Computed values

Br2 I1 K1 (No. 166); HSEsol (remark: without LO-TO splitting); highest phonon wavenumber at q = 0 (without LO–TO splitting): 173 1/cm
MgAu3B (Pm-3m); DFT (LDA); N(E) within ~0.2 eV of EF: 0.298 states/eV per atom; elastic stiffness constant C11: 258.7 GPa; elastic stiffness constant C12: 84.86 GPa; elastic stiffness constant C44: -6.85 GPa
titanium monofluoride (No. 166), (0001)-plane biaxial strain: -2%; rVV10; average volume per atom: 13.1 Å^3/atom
Ag2 In1 Sc3 (No. 123); OFR2; E_f: -0.36 eV per atom
Ga2 Mg6 Pt1 (No. 189); PET-OMat-S (machine-learned potential); elastic stiffness constant C44: 26.10 GPa; Poisson's ratio (Hill): 0.271; aggregate compressional wave velocity VP: 4.512 km s⁻¹; transverse wave speed cT in a polycrystalline solid: 2.530 km s⁻¹; Debye temperature from elastic constants: 311.3 K
PdSn (Cmcm); DFT (r2SCAN); N(E) within ~0.2 eV of EF: 0.362 states/eV per atom; mean carrier speed at the Fermi energy: 8.100 10⁵ m/s
Ag1 Al2 Sr1 Zn1 (No. 44); DFT (r2SCAN); N(E) within ~0.2 eV of EF: 0.470 states/eV per atom; Drude ħω_p (rms average over x, y and z): 5.639 eV; bulk resistivity × MFP, directional mean: 12.46 10⁻¹⁶ Ω m²
K1 S1 Sb1 (No. 11); DFT (r2SCAN) (remark: without LO-TO splitting); highest phonon wavenumber at q = 0 (without LO–TO splitting): 384 1/cm
Cu1 Ru1 Sn1 (No. 129); hybrid DFT (HSE06); lowest Γ-point phonon frequency excluding acoustic modes (imaginary reported as negative): 66.02 1/cm
lithium aluminum disulfide (No. 115); GAM; CBM effective mass: 0.33 m0
AlAgZn (P-6m2); LAK (remark: doubtful); mean carrier speed at the Fermi energy: 8.579 10⁵ m/s
CuAu-ordered CuInS2 (P-4m2), -1.5% biaxial strain in the (110) plane; LC-ωPBE; calculated Eg: 6.17 eV [measured: unstrained CuInS2 (chalcopyrite, I-42d): band gap = 1.53 eV (single crystal, 300 K, spectroscopic ellipsometry)]
tungsten trioxide (No. 57), uniaxially strained by +0.75% along [100]; hybrid DFT (HSE06); length of lattice vector a: 3.930 Å; b-axis length: 7.635 Å; cell length c: 7.420 Å; density ρ: 6.916 g/cm3; average distance from each atom to its closest neighbor: 1.785 Å; minimum first-shell coordination distance d_min of O: 1.741 Å [measured: unstrained WO3 (monoclinic, P21/c): density = 7.2 g/cm³]
Ag1 C2 K1 (No. 123); PET-MAD-S 1.6+D3(BJ) (machine-learned potential); average volume per atom: 23.2 Å^3/atom
NaHSe (R-3m); DFT (PBEsol); bulk modulus: 21 GPa
K2 Pb1 Sb2 Sn1 (No. 156); DFT (PBEsol); E_f: -0.30 eV per atom